First-principles data

1. Sc₄As₃Se in Pm3̄m: optB88-vdW E_f -1.61 eV per atom
2. ordered Si₀.₅Ge₀.₂₅Sn₀.₂₅ in Cm, ε = -1.5% along [010], all other strain components zero: r2SCAN (remark: without LO-TO splitting) ω_max(Γ) 443 1/cm
3. LiH₃SO in C2/m: r2SCAN+D3(BJ) E_f -0.88 eV per atom
4. TaIrGe (tantalum iridium germanide) in F4̄3m, (110) plane strained biaxially by +0.8%: mTASK computed band gap 1.42 eV; vs measured: unstrained TaIrGe (cubic half-Heusler (LiAlSi-type), F-43m): band gap = 1.64 eV (ceramic, 300 K, UV-vis diffuse reflectance)
5. ordered Hg₀.₂₅Zn₀.₇₅S₀.₅Te₀.₅ in P3m1: SevenNet-l3i5 (machine-learned potential) lowest Γ-point phonon frequency excluding acoustic modes (imaginary reported as negative) 21.72 1/cm
6. YCuSi (yttrium copper silicide) in P6̄m2: SevenNet-l3i5 (machine-learned potential) E_f -0.65 eV per atom
7. rubidium hydrosulfide in Cmcm, (001) plane strained biaxially by +2%: PBEsol E(ε) − E(0) 1.338 meV per atom, mean in-plane stress (negative in compression) 0.424 GPa
8. Zr₃GeO₈ in Pmmm: r2SCAN hole effective mass m_h* harmonically averaged over directions 2.141 m_e
9. B2 TiRu in Pm3̄m: LDA V/N 13.8 Å3/atom; vs measured: volume = 14.47 Å³/atom (diffraction)
10. intermetallic Hf₂ZrTa₃Mn₆ in Cmmm: optB88-vdW net magnetic moment μ 0.06 Bohr magnetons per atom
11. intermetallic Co₄NiPtGa₆ in I4/mmm, external pressure of 5 GPa: PBEsol V/N 11.8 Å3/atom
12. LuO₂ (lutetium oxide) in P1̄: optB88-vdW electronic density of states near the Fermi level (within about 0.2 eV) 0.557 states/eV per atom
13. MgMnO₃ ilmenite: SevenNet-l3i5 (machine-learned potential) (remark: not the ground state) lowest Γ-point phonon frequency excluding acoustic modes (imaginary reported as negative) 224.4 1/cm
14. intermetallic YRhAl₅ in P4/mmm: PBEsol electronic density of states near the Fermi level (within about 0.2 eV) 0.263 states/eV per atom, isotropic shear modulus μ (Hill approximation) 70.06 GPa, VRH-averaged elastic modulus E 170.8 GPa, elastic stiffness c11 206.2 GPa, elastic stiffness c12 38.85 GPa, elastic stiffness c13 53.88 GPa
15. In₃BPSb₃ in R3m: r2SCAN E_f 0.07 eV per atom
16. ordered Mg₀.₇₅Cd₀.₂₅O in Pmmm, ε_[100] = -0.75%, uniaxial: PBEsol (remark: without LO-TO splitting) ω_max(Γ) 570 1/cm